First-principles data

HSE06 run on NaWS₃ [P-1, #2] finished: calculated least direct gap = 2.39 eV
r2SCAN+rVV10 run on EuHg₇GaP₁₅ [Cm, #8] finished: density = 6.75 g/cm³, energy above competing phases = 141 meV/atom, cohesive energy = 2.71 eV/atom, states at Fermi level = 0.14 per eV per atom
HSE06 run on RbNa₂Sc₂InO₆ [P6₃/mmc, #194] finished: volume = 12.9 Å³ per atom
r2SCAN run on KZnH₃ [C2/c, #15], neutral vacancy on the Zn sublattice (V(Zn)) finished: change of the net moment by a vacancy = 0.00 μB
r2SCAN run on La₂FeO₄ (102) surface [I4/mmm, #139] finished: surface energy = 0.92 J/m²
r2SCAN+rVV10 run on Ru₄Ir₆Sb₁₁Te₉ [P1, #1] finished: bulk modulus = 127 GPa
r2SCAN run on Ti₂ZnSb₃ [P-4m2, #115] finished: density = 7.21 g/cm³, cohesive energy = 3.45 eV/atom, states at Fermi level = 0.555 per eV per atom
r2SCAN+rVV10 run on V₇S₁₃ [P-1, #2] finished: shear modulus = 36 GPa, Young's modulus = 88 GPa
r2SCAN+rVV10 run on TlAl₃P₄S₁₆ (110) surface [P-4, #81] finished: semilocal ionisation energy = 6.83 eV, semilocal electron affinity = 4.83 eV
HSE06 run on Sr2Nb2SiO7 [Pmc21] finished: calculated band gap = 1.82 eV
HSE06 run on β-PbO₂ finished: volume = 13.9 Å³ per atom [observed: volume = 13.88 Å³/atom (diffraction)]
r2SCAN+U run on La₈Mo₇O₂₄ [P-1, #2] finished: volume = 13.7 Å³ per atom
HSE06 run on V₄S₅ [C2/m, #12] finished: calculated least direct gap = 1.02 eV
r2SCAN+rVV10 run on Ca₃HfP₂Se₂ [R-3m, #166] finished: calculated band gap = 0.23 eV
r2SCAN run on Sc₃Nb₃F₂₀ [P1, #1] finished: density = 3.55 g/cm³, cohesive energy = 5.53 eV/atom
r2SCAN run on Cu₁₁O₃ (001) surface [I-4m2, #119], slab: large finished: adsorption energy of H by r2SCAN = 0.52 eV, adsorption energy of O by r2SCAN = 2.09 eV, adsorption energy of H less that of O by r2SCAN = -1.57 eV